Simulation summary

S-site Cl (ClS) (site 1 of 3) in NbS₃SeSn [P3m1, #156] (Cl doping level: 8.33%) was studied in LDA (remark: doubtful), where its density of states within about 0.4 eV of the Fermi level equals 0.367 states/eV per atom. Within revTPSS, Sr2TiVO6 [P4/mmm] (remark: doubtful: it includes the strain energy of another functional's geometry) is found to have an energy of formation of -2.98 eV/atom. Pb₂Se₂SnTe(100) [Imm2, #44] (8.7 Å thick layer) was studied in PBEsol, where its mean distance to the nearest neighbour equals 2.840 Å, its distance between the film's outermost nuclei equals 6.789 Å and its shortest distance between two atoms equals 2.751 Å. Within PBE, neutral O at an interstitial site (Oᵢ) in hafnium zirconium nitride (HfZr₅N₆) [P2/m, #10] (supercell size: 24 atoms, reference: pure elements) (remark: doubtful: it includes the strain energy of another functional's geometry) is found to have a defect formation energy of 0.32 eV. Within r²SCAN, GeMoSi [I4mm, #107] is found to have a lowest optical phonon at the zone centre (negative if imaginary) of 198.3 cm⁻¹. cobalt nickel silicide (CoNi₂Si₆) [I4/mmm, #139] was studied in r²SCAN (remark: doubtful: it includes the strain energy of another functional's geometry), where its energy of formation equals -0.41 eV/atom. A neutral missing Cd atom (VCd) (site 2 of 2) in cadmium zinc oxide (CdZn₃O₄) [Cm, #8] (32 atoms per supercell) was studied in PBE+D3(BJ)+U, where its net spin moment of the cell equals 1.968 μB and its largest spin moment on one atom equals 0.370 μB. Within LDA, a neutral native O interstitial (Oᵢ) in Ge₂HfO₈Zr [I-4, #82] (supercell size: 24 atoms, reference: pure elements) (remark: doubtful: it includes the strain energy of another functional's geometry) is found to have a defect formation energy of 1.22 eV. Within LDA, a neutral missing Ti atom (VTi) (next to 5 N and 1 O) in HfN₂OTi₂ [I4mm, #107] (supercell size: 30 atoms, reference: pure elements) is found to have a defect formation energy of 2.03 eV. barium copper arsenide (BaCu₂As₂) [I4/mmm, #139] was studied in r2SCAN+D3(BJ), where its density of states within about 0.2 eV of the Fermi level equals 0.449 states/eV per atom. Within r²SCAN, Si-site Sn (SnSi) in hexagonal CrSi₂ (1 in every 18 substituted) is found to have a theoretical widest gap near the Fermi level of 0.475 eV and a theoretical gap between filled and empty levels of 0.475 eV. Experimentally, undoped CrSi2 (P6222) has a band gap of 0.3 eV (approximate value). AsCa₄I₂P [C2/m, #12] was studied in PBE, where its lattice constant a equals 15.20 Å, its lattice constant b equals 4.355 Å, its lattice constant c equals 7.548 Å, its density equals 3.504 g/cm³, its mean distance to the nearest neighbour equals 3.003 Å and its mean distance from As to its 6 nearest neighbours equals 2.918 Å. GeMoSi₇W₃ [Pmm2, #25] was studied in LAK, where its density of states within about 0.4 eV of the Fermi level equals 0.097 states/eV per atom. A neutral P antisite on the Ga site (PGa) (next to 2 As and 2 P) in AsGa₂P [F-43m, #216] (32 atoms per supercell) was studied in PBEsol, where its mean outward shift of the defect site's first shell of neighbours equals -0.004 Å and its largest shift of a host atom equals 0.068 Å. Within revTPSS, a (010) film of HfZrO4 (about 7 Å thick ({100} on the underlying tetragonal axes)) is found to have an ionization energy of 5.78 eV. Within PBEsol, the (100) surface of HfTiO4 [C2/m] (15.4 Å film) (remark: doubtful: it includes the strain energy of another functional's geometry) is found to have a surface energy of 1.09 J/m2. Within MACE-MPA-0 (machine-learned potential), CuCrS2 [R3m] is found to have a volume of 16.7 Å³/atom. Experimentally, CuCrS2 (R3m) has a volume of 16.20 Å³/atom (4 K, diffraction). Within GFN1-xTB (tight binding), a 2D sheet of niobium tungsten sulfide (NbWS₄) is found to have a theoretical band gap of 0.00 eV. GeSSeSn [R3m, #160] was studied in GLLB-SC, where its mean electron mass equals 0.30 m_e. A 2D sheet of HfS₅SeSn₂ [Cm, #8] (1-layer-thick film) was studied in PBE+D3(BJ), where its cleavage energy equals 0.33 J/m2. AsNbSi(100) [P4/nmm, #129] (7.0 Å thick layer) was studied in LDA, where its work function equals 4.73 eV. Within r²SCAN, the (11-20) surface of Al2PSb [R3m] (8.2 Å film) is found to have an electron affinity of 4.24 eV. I-site Te (TeI) in ISbSe [Pnma, #62] (Te doping level: 12.5%) was studied in PBE+D3(BJ), where its net spin moment of the cell equals 0.998 μB and its largest spin moment on one atom equals 0.311 μB. Within PBE+D3(BJ), a neutral W-on-Ta antisite in TaWS2Se2 [P3m1] (24-atom cell, from the pure elements) is found to have a defect formation energy of 0.65 eV. GePd₂Si(010) [Pmc2₁, #26] (6.2 Å thick layer) was studied in LDA, where its density of states within about 0.2 eV of the Fermi level equals 0.460 states/eV per atom. Within r²SCAN, a neutral missing Hf atom (VHf) (site 1 of 3) in CHf₂N [C2/m, #12] (24 atoms per supercell) is found to have a density of states within about 0.4 eV of the Fermi level of 0.267 states/eV per atom. Within vdW-DF2, a 2D sheet of AlBi₂In₃Sb₂ [Fmm2, #42] (2 layers thick) (remark: doubtful) is found to have a density of states within about 0.2 eV of the Fermi level of 0.181 states/eV per atom. A 2D sheet of Se₃Te₅W₄ was studied in LDA, where its energy of mixing from WTe2 and WSe2 as such sheets equals -1.312 meV/atom. A 2D sheet of BiITe [P6₃mc, #186] (1-layer-thick film) was studied in rVV10, where its mean electron mass equals 0.18 m_e. Within PBEsol, Hf₄PtCd intermetallic [C2/m, #12] is found to have a lattice constant a of 11.71 Å, a lattice constant b of 3.250 Å, a lattice constant c of 6.487 Å, a density of 14.27 g/cm³, a mean distance to the nearest neighbour of 2.900 Å and a β of the conventional cell of 105.6 °. A neutral Si-on-C antisite (next to 4 Si) in WSiC2 [P3m1] (32-atom cell, from the pure elements) was studied in PW91 (remark: doubtful: it includes the strain energy of another functional's geometry), where its defect formation energy equals 3.51 eV. Within PBE, the (001) face of tungsten molybdenum silicide (W₂MoSi₆) [C2/m, #12] (13.4 Å thick layer) is found to have a mean distance to the nearest neighbour of 2.558 Å, a distance between the film's outermost nuclei of 12.55 Å and a shortest distance between two atoms of 2.457 Å.